Computed values

| Crystal | Symmetry | System | experiment | Theory | Remark | Result |
|---|---|---|---|---|---|---|
| BaMnAl3 | #221 | substitutional La on the Ba site, site fraction 1/8 | - | HSE06 | doubtful | D(E) averaged from about 0.4 eV below to about 0.4 eV above E_F 0.255 states/eV per atom |
| (110) Cr3C2 surface | #63 | 10.7 Å slab | - | r2SCAN | - | work function 4.30 eV |
| SrMg2I6 | - | substitutional Cl on the I site (next to 2 Mg and 1 Sr) in a sheet, site fraction 1/18 | - | SCAN | - | VBM depth below vacuum 6.82 eV |
| Hf2InB2 | Cmmm | (110) surface, 12.1 Å film | - | HSE06 | - | calculated band gap 0.00 eV |
| chalcopyrite CdSiAs2 | I-42d | Sc substituting for Cd, 1 in 8 | undoped CdSiAs2 (I-42d): band gap 1.55 eV | DSH | - | calculated largest eigenvalue gap in the neighborhood of the Fermi level 1.222 eV; calculated gap between the highest occupied and lowest unoccupied levels 0.000 eV; net spin magnetic moment per cell 1 μ_B; highest spin moment of any atom 0.305 μ_B |
| Ag2HgSiS4 | #31 | - | - | HSE06 | - | cell length a 7.699 Å; b-axis lattice constant 7.075 Å; c-axis length 6.626 Å; mass per unit volume 5.270 g/cm^3; average nearest-neighbor distance 2.285 Å; average distance from Si to its 4 nearest neighbors 2.133 Å |
| Cu2Au7 | #162 | - | - | EAM (force field) | - | compression modulus 162 GPa |
| YRhInGa4 | P4/mmm | Sn substituting for Ga, 1 in 16 | - | r2SCAN | - | substitution energy E_sub 0.53 eV |
| SrMgZn2Ge2 | #164 | - | - | SOGGA | - | D(E) averaged from about 0.4 eV below to about 0.4 eV above E_F 0.209 states/eV per atom |
| LiSr4Fe3O12 | Im-3m | neutral O vacancy (next to 2 Fe), 40-atom cell | - | LDA | - | D(E) averaged from about 0.4 eV below to about 0.4 eV above E_F 0.301 states/eV per atom; spin polarization near the Fermi level 35.59 %; highest spin moment of any atom 2.552 μ_B |
| YPtAu2 | #119 | neutral Au vacancy (site 2 of 2), 36 atoms per supercell, pure elements as reference | - | HSE06 | doubtful: it includes the strain energy of another functional's geometry | formation enthalpy 1.24 eV |
| La2CoAl8 | #123 | neutral Al vacancy (site 3 of 3), 33 atoms per supercell, pure elements as reference | - | r2SCAN | - | formation enthalpy 1.66 eV |
| Li2TeS3 | P21/c | (001) surface, 7.7 Å film | - | PBEsol | - | VBM depth below vacuum 5.59 eV |
| RuNiCu4Al6 | #99 | neutral Ru-on-Cu antisite (site 2 of 4), 48 atoms per supercell, pure elements as reference | - | OFR2 | doubtful: it includes the strain energy of another functional's geometry | formation enthalpy -1.73 eV |
| (001) rocksalt YSb surface | #225 | 12.2 Å slab | - | HSE12 | - | D(E) averaged from about 0.2 eV below to about 0.2 eV above E_F 0.037 states/eV per atom |
| Pd2NiTe4 | #12 | - | - | PET-OMat-S (machine-learned potential) | without LO-TO splitting | maximum zone-center phonon frequency (no LO-TO splitting) 163 cm-1 |
| Cs2SnCl2I2 | #139 | - | optical gap 2.62 eV (powder, diffuse reflectance) | PBEsol | - | calculated largest eigenvalue gap in the neighborhood of the Fermi level 1.317 eV; calculated gap between the highest occupied and lowest unoccupied levels 1.317 eV |
| ordered AlTeBr0.25Cl0.25I0.5 | #1 | - | - | HSE06+D3 | - | orientationally averaged effective hole mass (harmonic average) 0.642 mₑ; mixing energy relative to Al2Te2ClI and Al2Te2BrI in the Cm structure 0.132 meV/atom |
| (110) TiRuRhZn surface | #216 | 10.6 Å slab | - | HSE06 | doubtful: it includes the strain energy of another functional's geometry | E_surf 2.15 J m-2 |
| ordered MgAcGeI0.5Br0.5 | #10 | - | - | PET-OMat-S (machine-learned potential) | doubtful: it includes the strain energy of another functional's geometry | E_form -1.05 eV/atom |
| Mg2Zn3Se4Te | R3m | neutral Mg vacancy (next to 1 Se and 3 Te), 40-atom cell | - | HSE06 | - | calculated gap between the highest occupied and lowest unoccupied levels 0.000 eV |
| (010) CdTe surface | #61 | 9.2 Å slab | - | r2SCAN+rVV10 | - | E_surf 0.26 J m-2 |
| Pt3In8Ga | #221 | neutral In-on-Pt antisite, 24 atoms per supercell, pure elements as reference | - | r2SCAN | - | formation enthalpy 2.20 eV |
| pyrochlore Ca2Ta2O7 | - | substitutional Si on the O site (next to 4 Ca), site fraction 1/28 | - | r2SCAN+rVV10 | - | net spin magnetic moment per cell 2 μ_B; highest spin moment of any atom 0.861 μ_B |